Simulation summary

DFT (r2SCAN) run on NiAuCu2 [R3m] (remark: doubtful) finished: magnetic moment = 0.1 μB per atom
DFT-PBEsol run on HfTiN2 [Pmma] finished: lowest optical phonon at the zone centre (negative if imaginary) = 157.5 cm⁻¹, electron-phonon coupling constant λ = 0.414, electrons' mean free path at 300 K = 6.862 nm
HSE03 run on Ta4Cr [R-3m] finished: volume = 17 Å³ per atom
DFT-PBEsol run on Sb2CrO2Se3 [I4/mmm] finished: transverse speed of sound in a polycrystal = 2.374 km/s, elastic Debye temperature = 304.6 K
DFT-PBEsol run on Sr2AgZn [Amm2] finished: volume = 30 Å³ per atom
OFR2 run on MgCuP [F-43m] finished: formation energy = -0.4 eV per atom
DFT-PBEsol run on SnSi3 [P3m1] finished: lowest optical phonon at the zone centre (negative if imaginary) = 65.36 cm⁻¹, mean lattice thermal conductivity at 300 K = 41.75 W/(m K), lattice thermal conductivity across the c axis at 300 K = 48.47 W/(m K), lattice thermal conductivity along the c axis at 300 K = 28.31 W/(m K), mean lattice thermal conductivity at 300 K with a single isotope of each element = 46.54 W/(m K)
DFT-PBEsol run on ZrMo3CN [Imm2] finished: calculated band gap = 0.0 eV
DFT-PBEsol run on AgZnAsO4 [I-4], (001) biaxial strain, ε = +0.75% finished: calculated smallest direct gap = 1.361 eV
DFT (LDA) run on GaAlB2N4 [Pm] finished: formation energy = -1.1 eV per atom
DFT (r2SCAN) run on LuTaO4 [P2/c], +2.4% axial strain along [010] at fixed cross-section finished: lowest optical phonon at the zone centre (negative if imaginary) = 68.92 cm⁻¹
DFT (r2SCAN) run on CdZn2Te3 [Cm] finished: mean electronic relative permittivity = 7.784, long-wavelength refractive index (mean over directions) = 2.790
DFT (r2SCAN) run on ZrRu2Si [Fm-3m], at a pressure of 3 GPa finished: calculated band gap = 0.4 eV
DFT (LDA) run on LaNiAs [I41md] finished: formation energy = -1.1 eV per atom
LDA+U run on Cs3VO4 [I-42m] finished: lowest optical phonon at the zone centre (negative if imaginary) = -27.96 cm⁻¹, mean electronic relative permittivity = 3.193, long-wavelength refractive index (mean over directions) = 1.787, birefringence (extraordinary less ordinary index) = 0.003
DFT-PBEsol run on high-pressure clinoenstatite (MgSiO3) [C2/c], -1.5% biaxial strain in the (001) plane finished: energy relative to the unstrained cell = 3.384 meV/atom, mean in-plane stress, positive in tension = -3.697 GPa
DFT (LDA) run on ScGa2AlN4 [R-3m] finished: hole mass (harmonic mean over directions) = 0.698 m_e
DFT (LDA) run on Nb3TiRh2 [P4mm] finished: formation energy = -0.3 eV per atom
DFT (LDA) run on La2NBi [P4/nmm] finished: volume = 26 Å³ per atom
HSE06+D3(BJ) run on ReWS3Se [P3m1] finished: calculated band gap = 0.0 eV
DFT-PBEsol run on SnO2 [P42/nmc] finished: volume = 11 Å³ per atom; vs measured: SnO2 (P42/mnm): volume = 11.92 Å³/atom (diffraction)
DFT (r2SCAN) run on Cs2KAlCl6 [Fm-3m] finished: lowest optical phonon at the zone centre (negative if imaginary) = 32.82 cm⁻¹, mean electronic relative permittivity = 2.593, long-wavelength refractive index (mean over directions) = 1.610, birefringence (extraordinary less ordinary index) = 0.000
DFT (LDA) run on Y2GeC [R-3m] finished: formation energy = -0.5 eV per atom
hybrid DFT (HSE06) run on Tl2CdGeS4 [I-42m] finished: formation energy = -0.5 eV per atom
hybrid DFT (HSE06) run on BaPt4Cd [F-43m], -2% biaxial strain in the (001) plane finished: lowest optical phonon at the zone centre (negative if imaginary) = 62.49 cm⁻¹
DFT-PBEsol run on Zr6AlO [R-3] (remark: without LO-TO splitting) finished: highest zone-center phonon = 461 cm⁻¹
HSE06+D3(BJ) run on NbOCl2Br [C2/m] finished: electron effective mass = 1.06 electron masses
r2SCAN+rVV10 run on PtSeTe [P-3m1] (remark: without LO-TO splitting) finished: highest zone-center phonon = 208 cm⁻¹
PET-OMat-S (machine-learned potential) run on Hf2ZrRuN4 [P4mm] finished: formation energy = -1.3 eV per atom
PET-OMat-S (machine-learned potential) run on Ta2HfSi6 [C222] finished: formation energy = -0.5 eV per atom
hybrid DFT (HSE06) run on Ag2O3 [Fdd2], uniaxially strained by +1.5% along [001] finished: lattice constant a = 10.40 Å, lattice constant b = 12.69 Å, lattice constant c = 3.876 Å, density = 6.851 g/cm³, mean distance to the nearest neighbour = 1.958 Å, shortest distance from Ag to its first shell of neighbours = 1.936 Å; vs measured: Ag2O3 (Fdd2): a = 10.49, b = 12.869, c = 3.664 Å (diffraction, on the paper's own axes); unstrained Ag2O3 (Fdd2): density = 7.084 g/cm³
DFT (r2SCAN) run on RbAg2AuS2 [C2/m], (010) biaxial strain, ε = -1.6% finished: longest distance from Rb to its first shell of neighbours = 4.112 Å